Computed values

Formula & Space group & Case & Method & Remark & Result & expt. \\
\hline
6H-carborundum & - & - & HISS & - & theoretical widest band gap in the vicinity of the Fermi level 3.455 eV; theoretical energy gap between occupied and unoccupied states 3.455 eV & band gap = 3.0 eV (6H, 298 K) \\
Al2GaIn4As7 & P1, #1 & neutral aluminum on the arsenic site (Al_As) (site 7 of 7), cell size N_atoms = 28 & HSE03 & - & theoretical widest band gap in the vicinity of the Fermi level 0.516 eV; theoretical energy gap between occupied and unoccupied states 0.000 eV; total spin moment per cell 0.000 Bohr magnetons; largest on-site spin moment 0.000 Bohr magnetons & - \\
Pb7SSe4Te2 & I4mm, #107 & - & GW (G₀W₀@r2SCAN) & - & theoretical widest band gap in the vicinity of the Fermi level 0.738 eV; theoretical energy gap between occupied and unoccupied states 0.738 eV & - \\
ordered ZnS0.2Te0.8 & Cm, #8 & - & optB86b-vdW & - & theoretical widest band gap in the vicinity of the Fermi level 0.892 eV; theoretical energy gap between occupied and unoccupied states 0.892 eV & - \\
Cr4MnMgSe8 & I-4m2, #119 & - & GW (G₀W₀@r2SCAN) & - & theoretical widest band gap in the vicinity of the Fermi level 1.747 eV; theoretical energy gap between occupied and unoccupied states 1.747 eV & - \\
chalcopyrite copper aluminum selenide & I-42d, #122 & - & r²SCAN & - & theoretical widest band gap in the vicinity of the Fermi level 1.525 eV; theoretical energy gap between occupied and unoccupied states 1.525 eV & band gap = 2.61 eV (diffuse reflectance) \\
tetragonal silver gallium disulfide & - & - & PBEsol & - & theoretical widest band gap in the vicinity of the Fermi level 0.830 eV; theoretical energy gap between occupied and unoccupied states 0.830 eV & band gap = 2.62 eV (298 K) \\
Nb6Mg3O11 & P-3m1, #164 & tungsten substituting for niobium (W_Nb), 1 in every 12 substituted & HSE06 & - & theoretical widest band gap in the vicinity of the Fermi level 0.501 eV & - \\
TaInMn2O6 & R3, #146 & nitrogen substituting for oxygen (N_O) (site 1 of 2), 1 in every 24 substituted & PBEsol & - & theoretical widest band gap in the vicinity of the Fermi level 0.597 eV; theoretical energy gap between occupied and unoccupied states 0.597 eV & - \\
MgZn5S5Se & P3m1 & neutral Zn-on-Mg antisite, 48-atom cell & HISS & - & theoretical widest band gap in the vicinity of the Fermi level 3.155 eV; theoretical energy gap between occupied and unoccupied states 3.155 eV & - \\
GST-124 & R3m, #160 & iron substituting for germanium (Fe_Ge), 1 in every 4 substituted & HSE06 & - & theoretical widest band gap in the vicinity of the Fermi level 0.300 eV; theoretical energy gap between occupied and unoccupied states 0.300 eV & - \\
monoclinic GaTe & C2/m & Hg substituting for Ga (site 1 of 3), 16.7% Hg & DD-r2SCANH & doubtful: the moment doesn't fit the electron count, so bands are partly filled on this k-mesh & theoretical widest band gap in the vicinity of the Fermi level 1.133 eV; theoretical energy gap between occupied and unoccupied states 0.000 eV; total spin moment per cell 0.556 Bohr magnetons; largest on-site spin moment 0.209 Bohr magnetons & undoped GaTe (C2/m): band gap = 1.66 eV (298 K) \\